{"compound": "⅓ Cl + ⅓ F + ⅓ H on diamond (111) at +1% strain", "method": "GGA-PBEsol", "E_grafting [eV per site]": 0.838}
{"compound": "HfO2: monoclinic HfO2 with 1 C, 1 F and 3 H added, and 1 O removed, structure 469900", "method": "PBEsol", "relative energy (starting structure = 0) [eV]": -3.15}
{"compound": "MgTiW3N6", "space_group": "P-31m", "method": "HSE06 hybrid DFT", "atomic volume [Å^3/atom]": 10.2}
{"compound": "Na2PdCl4", "space_group": "No. 14", "method": "r2SCAN+rVV10", "atomic volume [Å^3/atom]": 22.4, "experimental value": "Na2PdCl4 (P4/ncc): volume 24.56 Å³/atom (diffraction)"}